[r2SCAN+rVV10] NiAlMo₈W₂ (P1̄): mean atomic volume = 15 Å³/atom
[WC] Hg₃Cd₂Te₅ (I4̄m2): mean atomic volume = 35 Å³/atom
[N12] Al₇PSb₆ (I4̄m2), uniaxial strain ε = +1% along [100]: mean atomic volume = 27 Å³/atom
[DFT-PBEsol] In₄SiS₃ (Pmmm) (remark: doubtful: it relaxed to a cell whose proportions differ from the given one's by over 8%): mean atomic volume = 21 Å³/atom
[DFT-r2SCAN] AlIn₃N₃As (Pm): mean atomic volume = 17 Å³/atom
[DFT-PBEsol] Y2MnS4 (Cmc21), no spin: mean atomic volume = 18 Å³/atom
[SG4] AuRu₂Y₃ (P4/mmm): mean atomic volume = 20 Å³/atom
[r2SCAN+rVV10] Sn₃TaS₂Se₆ (P2/m): mean atomic volume = 25 Å³/atom
[BLYP] LaAgO₂ (R3̄m): mean atomic volume = 21 Å³/atom
[DFT-PBEsol] ZrHfGeO₆ (P3m1): mean atomic volume = 10 Å³/atom
[DFT-r2SCAN] In₅Zr₄Zn (P4/mmm): mean atomic volume = 21 Å³/atom
[DFT-r2SCAN] Mg₆Si₂NF (Fm3̄m), -1.6% biaxial strain parallel to (111): mean atomic volume = 15 Å³/atom
[MACE-MPA-0 (machine-learned potential)] IrZrSi (Pnma): mean atomic volume = 16 Å³/atom
[GAM] Nb₃TaP₈ (P1) (remark: doubtful: it relaxed to a cell whose proportions differ from the given one's by over 8%): mean atomic volume = 15 Å³/atom
[DFT-PBEsol] CdMg3S3Te (R3m): mean atomic volume = 25 Å³/atom
[DFT-r2SCAN] Al₂In₂AsSb₃ (Fmm2): mean atomic volume = 30 Å³/atom
[MACE-MPA-0 (machine-learned potential)] AuIn₃Sr₄N₄ (I4mm), -1.5% biaxial strain parallel to (001): mean atomic volume = 20 Å³/atom
[r2SCAN+rVV10] Nb₂Pd₃S₈ (P3̄m1): mean atomic volume = 24 Å³/atom
[DFT-PBEsol] NbTa₃O₁₀ (Cm), -1.6% biaxial strain parallel to (001): mean atomic volume = 14 Å³/atom
[DFT-r2SCAN] Ru₂FeNb₃Ti₆ (Cmmm), uniaxial strain ε = -1.5% along [100]: mean atomic volume = 16 Å³/atom
[rVV10] C₆H₁₀S₆ (C2), external pressure of 6 GPa: mean atomic volume = 10 Å³/atom
[PET-MAD-S 1.6+D3(BJ) (machine-learned potential)] Y₂MgSe₄ (Fmm2) (remark: doubtful: a label or description may not fit the structure that was computed): mean atomic volume = 26 Å³/atom
[DFT-r2SCAN] InSb (C2/m): mean atomic volume = 27 Å³/atom [lab value: InSb (F-43m): volume = 34.12 Å³/atom (diffraction)]
[DFT-PBEsol] CoTa (Immm): mean atomic volume = 14 Å³/atom